crystal	space group	functional	volume [Å³ per atom]	observed
alpha-CeC2	-	vdW-DF-cx	14	volume 16.21 Å³/atom (diffraction)
hexagonal Laves phase CaMg2	-	LDA	26	volume 28.74 Å³/atom (293 K, diffraction)
claudetite (As2O3)	-	PET-OMATPES (a learned potential that was trained on r2SCAN), at its own relaxed structure and not DFT's	16	volume 15.30 Å³/atom (diffraction)
AuGa2	Fm-3m	optB86b-vdW	20	volume 18.57 Å³/atom (diffraction)
TiBr2	P-3m1	LDA	22	-
α-InCl	-	HSE06	31	volume 29.56 Å³/atom (diffraction)
CaFeSi2O6	C2/c	r2SCAN+D4	11	volume 11.25 Å³/atom (diffraction)
C15 LuFe2	Fd-3m	optB88-vdW	15	-
Re2O7	P2_12_12_1	BEEF-vdW	16	volume 14.38 Å³/atom (diffraction)
orthorhombic LiCuVO4	-	r2SCAN+D4	10	volume 10.26 Å³/atom (diffraction)
PbFeO(BO3)	Pnma	revTPSS	12	volume 12.39 Å³/atom (293 K, diffraction)
Cr3Si	Pm-3n	revTPSS	11	volume 11.81 Å³/atom (diffraction)